| Crystal | Space group | Case | measured | Method | Result |
|---|---|---|---|---|---|
| CoB | Cmcm | +3.38% shear deformation between [010] and [100] | - | HSE06 | lowest q = 0 optical phonon frequency ν$_{opt}$ (minus sign if imaginary) 163.1 cm-1 |
| A15 Nb$_{3}$Ga | - | - | volume 17.21 Å³/atom (diffraction) | HSE06 | average volume per atom 17.0 Å^3/atom |
| Li$_{3}$PO$_{4}$ | I$\bar{4}$2m | - | Li3PO4 (phase not stated): formation enthalpy -2095.8 kJ/mol (298.15 K) | optB86b-vdW | formation energy -2.55 eV per atom |
| K$_{2}$PdCl$_{4}$ | P4/mmm | - | volume 28.77 Å³/atom (diffraction) | r²SCAN | average volume per atom 29.1 Å^3/atom |